Task: estimate the DFT-r2SCAN result for GeSb₂Te₄ in I4̄m2 (at 0.5 gigapascals).
Answer: volume 31.4 A^3/atom

Task: estimate the DFT-PBE result for HfSi₃C₄ in P3m1 (remark: doubtful).
Answer: harmonic mean of the directional hole effective masses 0.686 mₑ

Q: What does HSE06@PBE give for MgZnO₂ in Ima2 (+0.75% [010] uniaxial strain)?
A: The calculated band gap Eg is 3.58 eV.
Experiment gives Mg0.5Zn0.5O (alloy) a band gap of 4.5 eV (film, metastable solid solution).

Task: estimate the MACE-MPA-0 (machine-learned potential) result for glaserite-type K₃NaSe₂O₈ (+1.5% [11̄00] uniaxial strain).
Answer: volume 17.0 A^3/atom
Experiment gives unstrained K3NaSe2O8 (P-3m1) a volume of 16.29 Å³/atom (diffraction).